Calculated properties

HSE06@PBE gives rhombohedral Ga3AlS6 (R3) a calculated band gap of 2.1 eV. GGA-PBE gives tetragonal Sr2AlTaO6 (P4/mmm) a calculated band gap of 1.2 eV. HSE06@PBE predicts that a sheet of SnSSe (-2.4% uniaxial strain along a shortest lattice vector) has a calculated band gap of 1.5 eV. GGA-PBEsol predicts that tetragonal SnGe4Te5 (I4/mmm) (at 2 GPa) (remark: doubtful: the gap is so narrow that the bands may be crossed or inverted) has a calculated band gap of 0.1 eV. HSE06@PBE gives an atomically thin sheet of WTe2 a calculated band gap of 1.8 eV. HSE06 hybrid DFT gives NaMnAs (P4/nmm) a calculated band gap of 1.5 eV. GGA-PBEsol gives a sheet of GeTe (-1.5% biaxial strain in its plane) a calculated band gap of 0.3 eV. RPBE+SOC predicts that cubic Li2AgPb (F-43m) has a calculated band gap of 0.0 eV. rSCAN predicts that rock-salt AgCl (Fm-3m) has a calculated band gap of 1.4 eV. As measured, it has a band gap of 3.25 eV. HSE06@PBE gives SrSn3O4 (Cm) (on the lattice of CdSn3O4) a calculated band gap of 1.3 eV. GGA-PBEsol gives MoWN2 (P3m1) (+1% biaxial strain in the (10-10) plane) a calculated band gap of 0.0 eV. HSE03 gives monoclinic Y2GeSnO7 (Cm) a calculated band gap of 4.7 eV. PBEsol+D3 predicts that tetragonal AlBN2 (P-4m2) (-1% biaxial strain in the (100) plane) has a calculated band gap of 2.8 eV. r²SCAN0 gives SnSiGe2 (Pmm2) (-2% biaxial strain in the (010) plane) (remark: doubtful: the step to a band edge, which was taken from another method's bands, may not hold here) a calculated band gap of 1.0 eV. HSE06@PBE predicts that tetragonal GeSi5N8 (I-4) (+1.5% biaxial strain in the (100) plane) has a calculated band gap of 5.1 eV. DFT-LDA gives orthorhombic Ge3Si3N8 (Imm2) (+3% biaxial strain in the (001) plane) a calculated band gap of 1.8 eV. GGA-PBEsol predicts that tetragonal Ge2STe (P4/nmm) (at 3 GPa) has a calculated band gap of 0.0 eV. HSE06 hybrid DFT predicts that orthorhombic Sn2ZrTiO6 (Amm2) has a calculated band gap of 3.1 eV. GGA-PBEsol predicts that tetragonal Sr3NbZr2O9 (P4/mmm) has a calculated band gap of 0.0 eV. PBE+D3(BJ) predicts that Cs2SnGeI6 (P4/m) has a calculated band gap of 0.2 eV. Experimentally, Cs2SnGeI6 (alloy, R3m) has a band gap of 1.5 eV (film, optical absorption). GGA-PBEsol predicts that orthorhombic ThCoAl4 (Cmcm) has a calculated band gap of 0.0 eV. PBEsol+D3 gives monoclinic La3Al3N2O6 (Cm) (-1.5% uniaxial strain along [010]) a calculated band gap of 2.4 eV. r2SCAN meta-GGA gives orthorhombic Cd4HgTe5 (Imm2) a calculated band gap of 0.8 eV. When Cd4HgTe5 (alloy, F-43m) is measured, the band gap is 1.05 eV (300 K, optical transmission). r2SCAN meta-GGA predicts that monoclinic Cu2InScO4 (P2/m) (on the lattice of Cu2InAlO4) has a calculated band gap of 2.0 eV. GGA-PBE gives monoclinic Co2GeSi (P21) (-1% uniaxial strain along [010]) a calculated band gap of 0.0 eV. GGA-PBE predicts that orthorhombic LaScAl2O6 (Imm2) has a calculated band gap of 3.7 eV. PBE0@PBE gives rhombohedral ZnSiN2 (R-3m) a calculated band gap of 4.2 eV. GW (G₀W₀@PBE) gives tetragonal BaSnO2 (P4/nmm) (on the lattice of PbSnO2) a calculated band gap of 1.7 eV. GGA-PBE gives Mg2BiNbN4 (I-4m2) a calculated band gap of 0.0 eV. r²SCAN+rVV10 predicts that trigonal Pt3S2Se4 (P-3m1) has a calculated band gap of 0.0 eV. HSE06@PBE gives monoclinic LaLuO3 (P21/m) (+2% biaxial strain in the (001) plane) a calculated band gap of 6.0 eV. In the lab, unstrained LaLuO3 (perovskite, Pnma) shows an optical gap of 5.6 eV. GGA-PBE predicts that orthorhombic PbSi3C2Ge2 (Cmm2) (-3% uniaxial strain along [001]) has a calculated band gap of 0.0 eV.